## Zr2SiAsSe2 [P21/m]
r²SCAN results
net spin moment: 0.00 Bohr magnetons per atom

## Ac2O3 [P-3m1], (01-11) surface
r2SCAN+rVV10 results
ionisation energy: 4.68 eV

## LiGeB₆ [Cmce]
HSE results
bulk modulus K at the HSE06 level: 165 GPa
modulus of rigidity from HSE06: 141 GPa
Young's modulus E from the HSE06 hybrid functional: 329 GPa

## silver subfluoride (Ag₂F)
SCAN results
formation enthalpy: -0.83 eV atom⁻¹
experiment: formation enthalpy = -211 kJ/mol (298.15 K)

## (20-1)-oriented La₃YO₃(O₂)₃ surface [P-1]
HSE06, as a correction to r2SCAN results
ionisation energy (IE) of the most stable crystal face calculated with HSE06: 6.53 eV
EA (HSE06): 1.44 eV

## La23TcO24(SO)(O2)11 [Pm]
r²SCAN results
volume: 15.6 Å³ per atom

## NiCu₄Zn [Pmma]
r²SCAN results
volume: 11.5 Å³ per atom

## MnFeSb [F-43m], double counting: fixed, kelvin: 600
r2SCAN+DMFT at 600 K with a fixed double counting results
proportion of states on the magnetic ions at the poorer edge of the DMFT band gap, defined as 0 if the gap is absent or set by a broad band: 0.00 %

## Pr₂Ru₃Ge₅ [P4/mnc]
GGA-PBEsol results
shear modulus of elasticity: 74 GPa
Young's modulus (Y): 190 GPa

## LiReO₄ [P3₁21]
HSE results
calculated electronic band gap: 6.00 eV

## Sr₅CdIr₄O₁₈ [C2]
r²SCAN results
compression modulus: 70 GPa

## Tm₁₆SbTe₂₆ [C2]
r2SCAN+rVV10 results
volume: 33.3 Å³ per atom

## CoNb₄S₄ [C2/m]
r²SCAN results
remark: the magnetic order is undecided
largest site-resolved magnetic moment: 0.28 μ_B
volume magnetization μ0M: 0.00 T
abs((N_↑ − N_↓)/(N_↑ + N_↓)) at EF: 0.00 %
energetic preference for ferromagnetism over the lowest-lying alternative ordering: -1.3 meV per magnetic atom

## MgGeN2 [I-42d]
r²SCAN results
formation enthalpy: -0.70 eV atom⁻¹

## BaCe(O₂)₃ [Pm-3]
r²SCAN results
volumetric mass density: 6.06 g/cm3
ΔE vs. competing phases: 26 meV/atom
cohesive energy (E_coh): 5.04 eV atom⁻¹

## Gd₂V₂O₂Se₃ [C2/m]
r²SCAN results
formation enthalpy: -2.27 eV atom⁻¹

## (04-45)-oriented NaCa₃Si₈ surface [R-3m]
r²SCAN results
remark: on (04−45), O next to Ca, H to Ca and Si
TS energy for H₂O bond scission calculated with the r2SCAN meta-GGA: -0.69 eV
dissociative chemisorption energy of H₂O with fragments on neighbouring sites at the r²SCAN level: -1.59 eV

## PbSn₂I₆ [P-31m], In on the Sn site
r2SCAN+rVV10, against HSE06's band edges results
remark: relaxed again to a c axis 8% shorter than its try's
position of the defect's donor level below E_CBM: 1.41 eV
acceptor transition level relative to the valence band maximum: 0.98 eV
energy separation between the deepest defect level and the nearest band edge: 0.98 eV
photon energy at the acceptor emission maximum: 0.77 eV
classical carrier capture barrier ΔEb: 0.23 eV

## LaFe2Ge2 [I4/mmm], compare: mixture
GGA-PBEsol results
electronic band gap from the PBE functional revised for solids (PBEsol): 0.00 eV
experiment: band gap = 0 eV (a metal, no gap)

## lambda-Ta2O5 [Pbam], interstitial He
r²SCAN results
net spin moment change of the simulation cell after inserting one helium atom: 0.00 μ_B

## ZnSnP₂ [Cm]
r²SCAN results
volume: 22.6 Å³ per atom

## GdCu5In [R-3m], (11-23) surface
r²SCAN results
γ_surf: 1.46 J/m2

## (210)-oriented CdBeO₂ surface [Pna2₁]
r²SCAN results
γ_surf: 0.98 J/m2

## (210)-oriented LiAc₂AgO₄ surface [P4/mmm]
r²SCAN results
γ_surf: 0.79 J/m2